Q: What does PBE+D3 give for InBAsSb (P3m1, No. 156)?
A: The formation enthalpy is 0.21 eV atom⁻¹.

Q: What does PBE+D3 give for AlBNAs (P-6m2, No. 187)?
A: The formation enthalpy is -0.20 eV atom⁻¹.

Q: What does PBE+rVV10L give for Li4CaCdGe2 (R-3m, No. 166)?
A: The formation enthalpy is -0.33 eV atom⁻¹.

Q: What does rev-vdW-DF2 give for ordered Ge0.5Sn2.5N4 (Pm, No. 6) (remark: doubtful: it includes the strain energy of another functional's geometry)?
A: The formation enthalpy is 0.28 eV atom⁻¹.

Q: What does LAK give for Ru2CoNi (P2/m, No. 10) (remark: doubtful: it includes the strain energy of another functional's geometry)?
A: The formation enthalpy is 0.26 eV atom⁻¹.

Q: What does SevenNet-0 (machine-learned potential) give for La2ScAlO6 (P4/mmm, No. 123)?
A: The formation enthalpy is -3.35 eV atom⁻¹.

Q: What does MACE-MPA-0 (machine-learned potential) give for CHf2O6 (C222, No. 21)?
A: The formation enthalpy is -2.58 eV atom⁻¹.

Q: What does PBE+D3(BJ) give for 1T-TaSe2?
A: The formation enthalpy is -0.79 eV atom⁻¹.

Q: What does DFT-r2SCAN give for BeHg3Zn2Te6 (Cm)?
A: The formation enthalpy is -0.31 eV atom⁻¹.

Task: estimate the DFT (LDA) result for HfZr2TiN4 (Cm, No. 8) (remark: doubtful: it includes the strain energy of another functional's geometry).
Answer: formation enthalpy -2.05 eV atom⁻¹

Task: estimate the rev-vdW-DF2 result for ordered Cd0.5Zn0.5Br2 (P2/m, No. 10).
Answer: formation enthalpy -1.06 eV atom⁻¹

Task: estimate the DFT-PBE result for Fe5Pt3Ni2 (P4/mmm, No. 123) (remark: doubtful: it includes the strain energy of another functional's geometry).
Answer: formation enthalpy -0.14 eV atom⁻¹

Task: estimate the PBE+D3(BJ) result for Cd2PbSe3 (I-4m2, No. 119).
Answer: formation enthalpy -0.43 eV atom⁻¹

Q: What does DFT-r2SCAN give for kyanite (Al2SiO5)?
A: The formation enthalpy is -3.26 eV atom⁻¹.
Experimentally, it has a formation enthalpy of -2590 kJ/mol (298.15 K, solution calorimetry and heat capacities).

Q: What does MACE-MPA-0 (machine-learned potential) give for PdPtGe2 (Pmn21)?
A: The formation enthalpy is -0.48 eV atom⁻¹.

Task: estimate the MACE-MPA-0 (machine-learned potential) result for ordered In0.5Ga1.5O3 (R-3, No. 148) (R-3 ordering, 50% unlike pairs).
Answer: formation enthalpy -1.89 eV atom⁻¹